First-principles data

Ba2EuCu3O6 in P4/mmm by r²SCAN → energy of formation -2.00 eV/atom
Eu2 Hf1 O4 in P21/c, #14 by GGA-PBE → density 8.47 g/cm³, energy above competing phases 28 meV/atom, cohesive energy 6.38 eV/atom
N5 Y1 Zr3 in Cm, #8 by HSE → calculated least direct gap 3.24 eV
Tl3HgTeO5 in P-1 by r2SCAN+rVV10 → volume 19.1 Å³/atom
Hg1 Li1 Se2 Tl1 in P42/mmc, #131 by r2SCAN+rVV10 → volume 24.9 Å³/atom
Au1 Cr1 O2 in R-3m, #166 by GGA-PBEsol → density 10.09 g/cm³
wurtzite CdSe in P63mc, gap: G0W0, wavelength: 589, thickness: 500 by r2SCAN+rVV10 with independent particles and G0W0's gap, at long wavelengths → long-wave refractive index by independent particles 2.42, long-wave birefringence by independent particles 0.009; vs lab value: refractive index 2.49, size of the birefringence 0.0195 (single crystal, at 2600 nm)
NaCaAlF6 in P321 by r²SCAN → net moment 0.00 μB/atom
Ba2 O9 Ta3 Ti2 in P4/mmm, #123 by r²SCAN → calculated band gap 0.00 eV
B4 Ge2 Mo5 Ti5 in Cm, #8 by PBEsol, fully quasi-harmonic → mean linear thermal expansion at 300 K in the full quasi-harmonic approximation by PBEsol 6.1 10⁻⁶/K
Ca6 Pb2 Sn1 in P-3m1, #164 by GGA-PBE → density 3.88 g/cm³, energy above competing phases 36 meV/atom, cohesive energy 2.83 eV/atom
rutile zinc fluoride by r²SCAN → density 4.96 g/cm³, energy above competing phases -2559 meV/atom, cohesive energy 3.67 eV/atom; vs lab value: density 4.84 g/cm³ (tetragonal), cohesive energy 244.8 kcal/mol
Al1 B1 N2 in Pna21, #33 by r²SCAN → volume 8.0 Å³/atom
Cl2 H4 P2 in P-1, #2 by r2SCAN+D4 → density 1.72 g/cm³
Ac2NiReO6 in R-3 by r2SCAN+U+rVV10 → net moment 0.00 μB/atom
BaCuB2O5 in C2 by r²SCAN → density 4.24 g/cm³, energy above competing phases 14 meV/atom, cohesive energy 6.02 eV/atom
Na1 Ni2 O4 in P21/m, #11 by r²SCAN → density 4.44 g/cm³, energy above competing phases -8 meV/atom, cohesive energy 4.37 eV/atom
LiRhIn in Pmmm by r²SCAN → calculated band gap 0.00 eV
ZrH2Si2O5 in C2 by r2SCAN+D4 → density 2.41 g/cm³, energy above competing phases 189 meV/atom
B1 C1 P1 Si1 in P3m1, #156 by GGA-PBE → volume 11.2 Å³/atom
As2 Fe4 Lu1 in P42/mnm, #136 by r²SCAN → calculated band gap 0.00 eV
TlAlF4 in P4/mmm by r2SCAN+rVV10 → bulk modulus 74 GPa
TmMg2Ir4B in P2/m by r²SCAN → density 14.25 g/cm³, energy above competing phases 100 meV/atom, states at Fermi level 0.37 per eV per atom
H1 O9 Sr2 V3 in P21/m, #11 by a study of an altermagnet's splitting in HSE06 (with r2SCAN+U's k-mesh correction) (remark: from a coarse k-mesh) → mean altermagnetic splitting in HSE06 0.003 eV
lithium chromate (Li2CrO4) in Pmn21, #31 by r²SCAN → energy of formation -2.12 eV/atom; vs lab value: Li2CrO4 (R-3): formation enthalpy -1389 kJ/mol (298.15 K, National Bureau of Standards evaluation of thermochemical measurements)
Br6 Co1 Cr2 in Pnn2, #34 by r2SCAN+U+rVV10 → calculated band gap 0.65 eV
magnesium boron nitride (Mg3BN3) in P-6m2, #187 by r²SCAN → density 2.41 g/cm³, energy above competing phases 19 meV/atom, cohesive energy 4.70 eV/atom; vs lab value: Mg3BN3 (tetragonal, high-pressure phase): density 2.75 g/cm³
iron(III) sulfide (Fe2S3) in Cmc21, #36 by r2SCAN+rVV10 → net moment 0.00 μB/atom
Be4 Ir3 Os1 in Cmmm, #65 by GGA-PBE → energy of formation -0.41 eV/atom
Fe1 K1 Li1 O5 P1 in P21, #4 by r²SCAN → energy of formation -2.23 eV/atom
Cs1 Ga1 H4 in F-43m, #216 by r²SCAN → net moment 0.00 μB/atom
Au1 Cs1 F6 Ni1 in I-4m2, #119 by r2SCAN+U → largest atomic moment 1.64 μB, magnetisation 0.00 T, lead of parallel spins over the best other order -25.5 meV per magnetic atom